DFT results

MACE-MPA-0+D3(BJ) (machine-learned potential) gives Ge2CO6 in C2 an atomic volume of 11 A^3/atom.

PBEsol predicts that FePd2Pt in Pmmm (+1.6% uniaxial strain along [010]) has an atomic volume of 14 A^3/atom.

r2SCAN gives IrPdSi4 (iridium palladium silicide) in R-3m (under 2 GPa) an atomic volume of 15 A^3/atom.

PBE gives Y2S2Te in I41md an atomic volume of 39 A^3/atom.

r2SCAN predicts that InSb (indium antimonide) in P4/mmm (under 1.5 GPa) has an atomic volume of 28 A^3/atom. In experiments on InSb (F-43m) at ambient pressure, the volume is 33.85 Å³/atom (diffraction).

r2SCAN+D3(BJ) predicts that SnPtS2Se2 in P3m1 (uniaxial strain ∥ [1-100]: -1.2%) has an atomic volume of 22 A^3/atom.

GFN1-xTB (tight binding) predicts that In7P5As2 in Imm2 (Imm2 site ordering, fraction of unlike pairs = 48%) has an atomic volume of 27 A^3/atom.

PET-MAD-S 1.6 (machine-learned potential) predicts that In6Se7 (indium selenide) in P21/m (under 2 GPa) has an atomic volume of 25 A^3/atom. Experiment gives In6Se7 (P21) at ambient pressure a volume of 25.55 Å³/atom (diffraction).

PBE predicts that cubic perovskite PbZrO3 (optimization started from an orthorhombic Pmmm cell) has an atomic volume of 15 A^3/atom. When PbZrO3 (Pbam) is measured, the volume is 14.27 Å³/atom (100 K, diffraction).

PBEsol gives InSc2F9 in Cmmm an atomic volume of 17 A^3/atom.

PBE gives AgAlO2 (silver aluminum oxide) in R-3m an atomic volume of 11 A^3/atom. When AgAlO2 (P63/mmc) is measured, the volume is 11.09 Å³/atom (diffraction).

PBEsol gives Cd6SeS2Te3 in P31m an atomic volume of 30 A^3/atom.

SevenNet-0 (machine-learned potential) predicts that LaYAl2O6 (lanthanum yttrium aluminum oxide) in I-42m (under 12 GPa) has an atomic volume of 10 A^3/atom.

SevenNet-l3i5 (machine-learned potential) predicts that Ti3Mo3Al2C4 (titanium molybdenum aluminum carbide) in P-3m1 has an atomic volume of 13 A^3/atom.

PBE gives ordered SnS0.5Te0.5 in Pm (-0.75% (010) biaxial strain) an atomic volume of 31 A^3/atom.

PBEsol predicts that NbTiCN in P3m1 has an atomic volume of 11 A^3/atom.

PBEsol+D3 predicts that wurtzite MgO in P63mc (at 6 GPa) has an atomic volume of 11 A^3/atom. Experimentally, MgO (Fm-3m) at ambient pressure has a volume of 9.34 Å³/atom (diffraction).

PET-OMat-S (machine-learned potential) predicts that Hf2SiC3 in Cm has an atomic volume of 12 A^3/atom.

PBEsol gives Ag3As in Pmm2 an atomic volume of 17 A^3/atom.

PBE gives ordered Cs0.5Li0.5Cl0.5Br0.5 in R3m an atomic volume of 31 A^3/atom.

PET-OMAD-S (machine-learned potential) gives SiO2 in P3121 an atomic volume of 13 A^3/atom. In experiments on it, the volume is 12.55 Å³/atom (diffraction).

LDA predicts that antifluorite Cu2Te has an atomic volume of 18 A^3/atom.

SevenNet-l3i5 (machine-learned potential) predicts that Ta2NbVO10 in Pm (+0.75% uniaxial strain along [001]) has an atomic volume of 14 A^3/atom.

MACE-MPA-0 (machine-learned potential) predicts that the Co-Cu compound CoCu in P-6m2 has an atomic volume of 11 A^3/atom.

r2SCAN gives ordered W0.5Mo0.5Co3 in P-6m2 (under 10 GPa) (remark: doubtful) an atomic volume of 11 A^3/atom.

PET-OMat-S (machine-learned potential) predicts that 3R-CuAlO2 (-0.8% (0001) biaxial strain) has an atomic volume of 10 A^3/atom. Experimentally, unstrained CuAlO2 (R-3m) has a volume of 10.04 Å³/atom (diffraction).

PBE gives SrPbSn2O6 (strontium lead tin oxide) in I4mm an atomic volume of 14 A^3/atom.

LDA gives the Mn-Pd compound Mn3Pd in Pmm2 an atomic volume of 11 A^3/atom.

PBE+D3(BJ) predicts that Al2B4N5Sb in Amm2 has an atomic volume of 13 A^3/atom.

PET-OMat-S (machine-learned potential) gives orthorhombic MgSiN2 (uniaxial strain ∥ [100]: -1%) an atomic volume of 11 A^3/atom.

PBEsol gives MgS2 (magnesium sulfide) in R-3m an atomic volume of 20 A^3/atom.

rev-vdW-DF2 gives MoBiF (molybdenum bismuth fluoride) in P-6m2 an atomic volume of 20 A^3/atom.